Within r2SCAN, CsTaF₆ (F4̄3m, No. 216) is found to have a compression modulus of 6 GPa. Rh₄CuAl₃ (Pmmm, No. 47) was studied in r2SCAN, where its compression modulus equals 214 GPa. Within PBE, Ti₃MoAl₂ (P3̄m1, No. 164) is found to have a compression modulus of 138 GPa. BaCdAsF (P4/nmm, No. 129) was studied in r²SCAN+rVV10, where its compression modulus equals 53 GPa. Tl2HgO2 (C2221) was studied in r²SCAN+rVV10, where its compression modulus equals 29 GPa. Within r2SCAN, BaSr(CO3)2 (Pmn21) is found to have a compression modulus of 60 GPa. Within r²SCAN+U, Pt₂CrO₆ (Pmn2₁, No. 31) is found to have a compression modulus of 174 GPa. Within PBE, Sc₅Pt₈Al₃ (Pm3̄m, No. 221) is found to have a compression modulus of 147 GPa. Within r²SCAN+rVV10, PbGeO₃ (R3̄, No. 148) is found to have a compression modulus of 47 GPa. Experimentally, PbGeO3 (Pm-3m) has a bulk modulus of 196 GPa (powder, Birch-Murnaghan fit to diamond-anvil-cell P-V data). Within r2SCAN, Li₃CaF₅ (Cmcm, No. 63) is found to have a compression modulus of 67 GPa. Within r²SCAN+rVV10, Rb₃AsSe₄ (Pnma, No. 62) is found to have a compression modulus of 17 GPa. ScTa3C4 (Pm-3m) was studied in r2SCAN, where its compression modulus equals 302 GPa.